Ba2Bi2O5 [P21/c] | DFT (PBEsol) | volume: 18.6 Å³/atom
BiLi₆KO₆ [R3̄m, #166] | DFT (PBE) | lattice constant a: 8.518 Å | lattice constant c: 7.378 Å | density: 4.144 g/cm³ | mean distance to the nearest neighbour: 2.058 Å; vs measured: a = 8.416, c = 7.294 Å (293 K, diffraction)
Fe₂BaS₄ [P6₃22, #182] | DFT (PBE) | net moment: 0.00 μB/atom
NbO2 [C2/m] | DFT (LDA) | calculated band gap: 0.00 eV; vs measured: NbO2 (I41/a): band gap = 0.88 eV
Sn2GeC7 [Imm2] | DFT (PBEsol) | energy of formation: 0.99 eV/atom
NiHf₃Si₄ [Pm, #6], at 7.5 GPa | DFT (PBEsol) | density of states at the Fermi level: 0.463 states/eV per atom
ordered ZnS₀.₂Se₀.₈ [R3m, #160], biaxial ε∥ = -0.5%, (0001) plane | PET-MAD-S 1.6+D3(BJ) (machine-learned potential) | volume: 21.5 Å³/atom
MoN (molybdenum mononitride) [P6₃/mmc, #194], biaxial ε∥ = +1.6%, (101̄0) plane | DFT (r2SCAN) | density of states within about 0.2 eV of the Fermi level: 0.382 states/eV per atom